Calculated properties

When a 2D sheet of SnNb₂S₆ is calculated with DFT-PBE (remark: doubtful), the near-Fermi-level density of states (DOS, window half-width ≈ 0.2 eV) is 0.231 states/eV per atom.
We ran DFT-r2SCAN on Zr₃Mo₂Si₃ in P6₃/mcm and found that its crystal density is 6.715 g cm⁻³, its mean nearest-neighbour distance is 2.680 angstrom, its a is 7.729 angstrom, its length of lattice vector c is 5.257 angstrom and its mean Mo-site bond distance (CN = 8) is 2.686 angstrom.
When BaMg₂Bi₂ in P-3m1 (biaxially strained by -3% in the (0001) plane) is calculated with DFT-PBE, the lowest optical-branch frequency at the BZ center (negative for an imaginary mode) is 50.42 cm⁻¹.
We ran HSE06@PBE on CdSnBr₄ in P4/nmm and found that its calculated minimum direct band gap is 1.372 eV.
When ordered Y₃Al₀.₅Ga₀.₅C in Fm-3m is calculated with DFT-PBEsol, the a is 9.643 angstrom, the crystal density is 4.846 g cm⁻³ and the mean nearest-neighbour distance is 2.611 angstrom.
When Ca₄Co₆O₁₃ in Fmm2 is calculated with PBE+U, the a is 12.80 angstrom, the lattice parameter b is 12.80 angstrom and the length of lattice vector c is 9.047 angstrom.
When Ba2ZrSnO6 in Fm-3m is calculated with PBE0, the calculated minimum direct band gap is 6.222 eV. Measurements on BaZr0.5Sn0.5O3 (alloy, Pm-3m) find a band gap of 4.2 eV (UV-vis diffuse reflectance at room temperature).
When ordered In₁.₅Al₁.₅N₂P in Cm is calculated with PET-OMat-S (machine-learned potential), the mean atomic volume is 15.9 Å^3/atom.
When InGa₂Al₃P₆ in Pm is calculated with PET-OMat-S+D3(BJ) (machine-learned potential), the bulk modulus B is 81 GPa.
When YTaB₄ in Pmmm is calculated with DFT-PBEsol, the crystal density is 8.532 g cm⁻³, the mean nearest-neighbour distance is 2.029 angstrom, the a is 3.144 angstrom, the lattice parameter b is 3.514 angstrom, the length of lattice vector c is 5.516 angstrom and the mean Ta-site bond distance (CN = 12) is 2.507 angstrom.
We ran Stillinger-Weber (force field) on ordered Hg₀.₅Zn₀.₅Te in P-4m2 (-4.5% [001] uniaxial strain, lateral dimensions fixed) (remark: without LO-TO splitting) and found that its ω_max(Γ) is 270 cm⁻¹.
When Ca2TiCrO6 in P4/mmm is calculated with PBE+U, the magnetic moment per atom is 0.22 μB/atom.